Calculated properties

ordered PtGe<sub>0.5</sub>Si<sub>0.5</sub> (No. 26), uniaxial strain ∥ [010]: -1.5% by GGA-PBE -> DOS near E<sub>F</sub> (about ±0.2 eV) 0.243 states/eV per atom, elastic strain energy 1.637 meV/atom, uniaxial stress σ (positive in tension) -2.163 GPa
AuNaSe (No. 129) by PET-OMat-S (machine-learned potential) -> bulk modulus 37 GPa
Na<sub>2</sub>NiO<sub>4</sub>Ti (No. 10), (100)-plane biaxial strain: -0.75% by GGA-PBE -> maximum spin magnetic moment on a single atom 1.550 μB, elastic strain energy 1.097 meV/atom, average in-plane normal stress (+ tensile, − compressive) -1.813 GPa
ordered ZnS<sub>0.5</sub>Se<sub>0.5</sub> (No. 115) by LDA (remark: without LO-TO splitting) -> highest phonon wavenumber at q = 0 (without LO–TO splitting) 301 1/cm
Ac<sub>2</sub>PbZn (No. 225) by PET-OMat-S (machine-learned potential) -> atomic volume 33.5 A^3/atom
RhIrAl2 (P4/mmm) by SevenNet-0 (machine-learned potential) -> elastic stiffness c44 53.87 GPa, Poisson's ratio ν<sub>H</sub> in the Hill approximation 0.412, longitudinal acoustic velocity (polycrystalline average) 5.068 km/s, polycrystalline transverse sound velocity 1.959 km/s, Debye temperature from elastic wave velocities 276.6 K
PtS<sub>4</sub>Zr (No. 10), +6.75% shear deformation between [010] and [001] by PBE+D3(BJ) -> elastic strain energy 10.13 meV/atom, shear stress component 2.450 GPa
Ga<sub>3</sub>S<sub>4</sub>Sb (No. 139), (001)-plane biaxial strain: -4.5%, cell clamped out of plane by MACE-MPA-0 (machine-learned potential) -> elastic strain energy 44.03 meV/atom, average in-plane normal stress (+ tensile, − compressive) -8.130 GPa
F<sub>2</sub>Sn (No. 225) by GGA-PBE -> atomic volume 17.1 A^3/atom [measured: F2Sn (P212121): volume = 18.11 Å³/atom (diffraction)]
BiTe (Fm-3m) by LAK -> atomic volume 36.4 A^3/atom [measured: volume = 33.85 Å³/atom (diffraction)]
Li<sub>4</sub>O<sub>6</sub>VY (No. 5) by GGA-PBE -> formation enthalpy -2.44 eV/atom
Fe2CoCu (P2/m), +3.6% biaxial strain in the (001) plane by LAK -> calculated bandgap energy 0.00 eV
Zn2PbGeO6 (R3) by GGA-PBEsol -> conduction-band effective mass 0.15 m₀
AlGaIn2Sb4 (P3m1, #156), ε_biax = -2.4% in the (11-20) plane by SevenNet-0 (machine-learned potential) -> atomic volume 32.5 A^3/atom
NaNiS<sub>2</sub> (No. 15) by GGA-PBEsol -> formation enthalpy -0.54 eV/atom
BaCGeO (No. 156), with the lattice vectors of PbGeCO by AM05 -> calculated bandgap energy 0.00 eV
NbS<sub>8</sub>W<sub>3</sub> (No. 187), (0001)-plane biaxial strain: +3% by r2SCAN+rVV10 -> calculated bandgap energy 0.00 eV
CrSb (P63/mmc), on the lattice of CrAs by LDA (remark: doubtful) -> average electron speed at the Fermi level 3.025 10⁵ m/s
Au2AgIn2 (P3m1), at 4 GPa by LDA (remark: doubtful) -> DOS near E<sub>F</sub> (about ±0.2 eV) 0.331 states/eV per atom
Cl<sub>2</sub>CuFV (No. 12), at 1.5 GPa by optB88-vdW+U -> maximum spin magnetic moment on a single atom 2.660 μB
CaY2CrO6 (R-3), -1% biaxial strain in the (0001) plane by AM05 -> DOS near E<sub>F</sub> (about ±0.2 eV) 0.562 states/eV per atom, DOS spin polarization near E<sub>F</sub> 100 %, maximum spin magnetic moment on a single atom 1.905 μB
ordered W<sub>0.5</sub>Mo<sub>0.5</sub> (No. 67), (001)-plane biaxial strain: +1.6%, cell clamped out of plane by GGA-PBEsol -> average nearest-neighbor distance 2.732 Å, minimum distance from W to its nearest neighbors 2.736 Å, longest W–neighbour distance in the first coordination sphere 2.765 Å
ordered CdS<sub>0.5</sub>Te<sub>0.5</sub> (No. 115), (110)-plane biaxial strain: +1.5%, cell clamped out of plane by PET-OMat-S (machine-learned potential) -> lowest optical-branch frequency at the BZ center (negative for an imaginary mode) 43.56 1/cm
Pt<sub>4</sub>Si<sub>4</sub>TiZr<sub>3</sub> (No. 6), (001)-plane biaxial strain: -1% by r²SCAN -> elastic strain energy 3.759 meV/atom, average in-plane normal stress (+ tensile, − compressive) -3.762 GPa